crystal & space group & system & experimental value & functional & remark & theoretical bandgap energy [eV] \\
\hline
thortveitite-type In2Ge2O7 & - & - & band gap 4.43 eV & HSE06@PBE & - & 3.76 \\
Ga5Al3Se8 & P3m1, no. 156 & - & - & PBE+D3(BJ) & - & 0.98 \\
YCu2Er & Fm-3m, no. 225 & - & - & r²SCAN & - & 0.00 \\
BaI2 & P-3m1 & - & - & HSE06@PBE & - & 4.46 \\
B2AlAs3 & Imm2, no. 44 & - & - & GW (G0W0@PBE) & - & 1.02 \\
orthorhombic FeSe2 & - & - & band gap 0.9 eV & HSE & doubtful & 1.62 \\
wurtzite SnC & P6_3mc, no. 186 & - & - & GGA-PBE & - & 0.80 \\
TaVO5 & Pnma & -3.6% biaxial strain in the (001) plane, other dimensions held & - & HSE & - & 3.52 \\
Ge4SSe3 & Pm, no. 6 & uniaxially strained by +1% along [001], zero transverse strain & GeS0.25Se0.75 (alloy, Pnma): band gap 1.27 eV (nanostructure, diffuse reflectance) & DFT-LDA & - & 0.66 \\
orthorhombic SiS2 & - & -0.75% axial strain in the [010] direction & - & HSE & - & 3.72 \\
rock-salt NaBr & - & biaxially strained by +2.4% in the (001) plane & unstrained NaBr (Fm-3m): band gap 7.7 eV (single crystal) & GW (G0W0@LDA) & - & 6.38 \\
In2TeSe & - & free-standing 2D crystal, in-plane uniaxial ε = +2%, ⊥ shortest lattice translation, other dimensions kept constant & - & r²SCAN & - & 1.52 \\
Li2S & P42/mnm & - & - & LDA+SOC & - & 2.56 \\
HfZrTi2Mo2N6 & Pm & - & - & GGA-PBE & - & 0.00 \\
GeSi3C6 & R3m & at 2 GPa & - & r²SCAN & - & 0.00 \\
NaCaNbBiO6 & F-43m, no. 216 & - & - & revPBE & - & 0.00 \\
SnSi3C2Ge2 & Amm2, no. 38 & at 1.5 GPa & - & GGA-PBEsol & - & 0.00 \\
La2S2Te & P-3m1, no. 164 & - & - & GGA-PBEsol & - & 1.64 \\
TiSi2O6 & C2 & - & - & HSE & - & 6.13 \\
VS2 & - & free-standing 2D crystal, cell parameters taken from WS2 & - & WC & - & 0.00 \\
SnSi7Ge8 & Pm & +2% biaxial strain in the (100) plane & - & GFN1-xTB (tight binding) & - & 0.19 \\
Ti3PtAl4 & Pm, no. 6 & cell parameters taken from Ti3PtSi4 & - & GGA-PBE & - & 0.00 \\
Sr2TlAsI2 & P-6m2, no. 187 & biaxially strained by +2.25% in the (0001) plane, cell otherwise fixed & - & GW (G0W0@PBEsol) & - & 1.05 \\
HfZr2O6 & C2, no. 5 & +2.4% axial strain in the [100] direction & - & GGA-PBE & - & 4.56 \\
ZrPtSi2 & Pmc2_1, no. 26 & uniaxially strained by +2% along [010], zero transverse strain & - & GGA-PBEsol & - & 0.00 \\
SrHfCu10 & P6/mmm, no. 191 & - & - & DFT-LDA & - & 0.00 \\
3C-GeC & - & biaxially strained by -1% in the (001) plane & - & r²SCAN & - & 1.80 \\
Al2PSb & P3m1, no. 156 & - & - & revTPSS & - & 0.46 \\
AlB2N3 & Cm, no. 8 & at 2 GPa & - & mBJ & - & 3.69 \\
PtH4 & I41md & -1% biaxial strain in the (001) plane & - & HSE06@PBE & - & 2.92 \\
W4S2Se3Te3 & P3m1, no. 156 & - & - & HSE & - & 0.28 \\
ZrOS & P213 & +2.25% biaxial strain in the (001) plane, other dimensions held & - & HSE06@PBE & - & 3.76 \\